| Crystal | Space group | System | Method | Remark | Result | lab value |
|---|---|---|---|---|---|---|
| HfSnSSe3 | P3m1 | - | PBE+D3(BJ) | doubtful: the gap is so narrow that the bands may be inverted | hole mass (harmonic mean over directions) 0.269 m_e | - |
| PbFe2TiO6 | R3 | - | SevenNet-l3i5 (machine-learned potential) | - | volume 12 Å³/atom | - |
| Sc4O3S3 | P2/m | under 4 GPa pressure | DFT-r2SCAN | - | longest distance from O to its first shell of neighbours 2.292 Å; change in volume -3.789 % | - |
| HfZrGe2O8 | I-4 | - | HSE06@PBE | - | calculated band gap 5.8 eV | - |
| CrI2O7 | Cmcm | - | PBE+U | - | net magnetic moment 0.2 μB/atom | - |
| In3GaN4 | P-43m | under biaxial strain of +3.6% in the (110) plane | revPBE | - | calculated band gap 0.0 eV | - |
| cubic SrVO3 | Pm-3m | FM spin arrangement | DFT-PBEsol | doubtful | largest spin moment on one atom 0.179 μB | - |
| BaCaAu2Si2 | Pmm2 | -4.5% uniaxial strain along [001] | DFT-PBEsol | - | volume 24 Å³/atom | - |
| ScPb2NbO6 | Pmm2 | - | DFT-PBE | doubtful | hole mass (harmonic mean over directions) 0.584 m_e | - |
| ferruccite (sodium fluoroborate) | Cmcm | - | DFT-PBEsol | - | mean electron effective mass 0.63 m_e | - |
| CaFe2S4 | I4_1/amd | - | HSEsol | - | largest spin moment on one atom 1.267 μB | - |
| In3AlO6 | R3 | - | SevenNet-l3i5 (machine-learned potential) | - | bulk modulus 164 GPa | - |
| calcium plumbate | Pbam | - | DFT-PBEsol | without LO-TO splitting | highest zone-center phonon frequency 538 cm-1 | - |
| TiW | Pm-3m | uniaxial [111] strain of +1.2% | RPBE | - | density of states within about 0.2 eV of the Fermi level 1.733 states/eV per atom; mean Fermi velocity 4.304 10⁵ m/s; energy relative to the unstrained cell 1.062 meV/atom; uniaxial stress, positive in tension 1.821 GPa | - |
| MnFeCoGe | F-43m | - | DFT-r2SCAN | - | net magnetic moment 1.0 μB/atom | saturation moment per atom 1.05 μB (polycrystal, 3 K, vibrating sample magnetometry) |
| lonsdaleite silicon | - | - | modified Tersoff (force field) | - | volume 20 Å³/atom | Si (Fd-3m): volume 20.02 Å³/atom (298 K, diffraction) |